r2SCAN+rVV10 run on Cd₃Tl₂Se₄ (space group Ibam, #72) finished: density = 6.92 g/cm³, energy above competing phases = 52 meV/atom, cohesive energy = 2.74 eV/atom
r2SCAN run on GaPtMn₂ (space group I4/mmm, #139) finished: density = 10.67 g/cm³, cohesive energy = 4.26 eV/atom, states at Fermi level = 0.513 per eV per atom
r2SCAN+rVV10 run on SnKCl₃ (space group Pnma, #62) finished: computed least direct gap = 1.84 eV
PBE0 run on KBiF6 (space group I4/m) finished: volume = 25.2 Å³ per atom [expt.: KBiF6 (P-4c2): volume 17.33 Å³/atom (diffraction)]
PBE run on V3RuP4 (space group Cmce) finished: computed band gap = 0.00 eV
r2SCAN run on Rh₄CaSrGe₄ (space group P4/mmm, #123), non-spin-polarized finished: formation energy = -0.86 eV per atom
PBE run on Cu₃Ba₂K₂F₁₂ (space group C2/m, #12) finished: largest atomic moment = 0.72 μB, magnetisation = 0.12 T, lead of parallel spins over the best other order = 9 meV per magnetic atom
r2SCAN run on ScBeCuTe₃ (space group R3m, #160) finished: net magnetic moment = 0.00 μB per atom
r2SCAN+rVV10 run on CsKV2Cl6 (space group Pmmn) finished: density = 3.20 g/cm³, energy above competing phases = 1 meV/atom, cohesive energy = 3.99 eV/atom
PBEsol+DMFT at 600 K, paramagnetic run on KNiO2 (space group C2/m), double counting: following, kelvin: 600 finished: gap of the paramagnet by DMFT = 1.5 eV, paramagnet's largest lasting local moment along one axis by DMFT = 1.1 μB, largest instantaneous local moment along one axis by DMFT = 1.35 μB
PBE run on B (space group Cmce) finished: bulk modulus = 271 GPa [expt.: B (phase not stated): bulk modulus 178 GPa (isothermal)]
r2SCAN run on BaGe₂ (space group P6/mmm, #191) finished: density = 5.52 g/cm³, energy above competing phases = 93 meV/atom, cohesive energy = 3.80 eV/atom, states at Fermi level = 0.44 per eV per atom [expt.: BaGe2 (orthorhombic BaSi2 type, Pnma): density 5.14 g/cm³]
r2SCAN run on Re₂Yb (space group P6₃/mmc, #194) finished: bulk modulus = 209 GPa
HSE06 run on K2Hg3Se4 (space group C222) finished: volume = 30.3 Å³ per atom
r2SCAN+rVV10 run on GaTlCs₂F₆ (space group Fm-3m, #225) finished: density = 5.77 g/cm³, energy above competing phases = -32 meV/atom
r2SCAN+U run on TlCoF6 (space group I4/m) finished: largest atomic moment = 3.12 μB, magnetisation = 0.00 T, lead of parallel spins over the best other order = -18 meV per magnetic atom
r2SCAN+U+rVV10 run on CrK₃Cl₅ (space group Cmcm, #63) finished: volume = 25.3 Å³ per atom
PBEsol run on PtRh₂ (space group P6₃/mcm, #193) finished: net magnetic moment = 0.00 μB per atom
r2SCAN+rVV10 run on Cr₂SrO₃ (space group Cmmm, #65) finished: density = 4.98 g/cm³, energy above competing phases = 115 meV/atom, cohesive energy = 5.34 eV/atom
r2SCAN+U run on Tc₂CrNaO₆ (space group R3, #146) finished: formation energy = -1.92 eV per atom
r2SCAN run on RaTe2 (space group C2/c) finished: computed band gap = 0.54 eV
r2SCAN+U run on Ca2MnVO6 (space group P21/c) finished: volume = 10.8 Å³ per atom
PBE run on CaLiN₂ (space group P6₃/mmc, #194) finished: volume = 11.6 Å³ per atom
PBE run on HfIrGe (space group Pnma) finished: density = 14.65 g/cm³, energy above competing phases = -79 meV/atom, cohesive energy = 6.64 eV/atom, states at Fermi level = 0.64 per eV per atom